How well do first-principles methods describe Cr(NH3)3Br3 (P-1)?

### Volume
| source | value | notes |
|---|---|---|
| r2SCAN+U+rVV10 | 12.21 Å³/atom | calculated |
| expt. | 12.55 Å³/atom | 293 K, diffraction |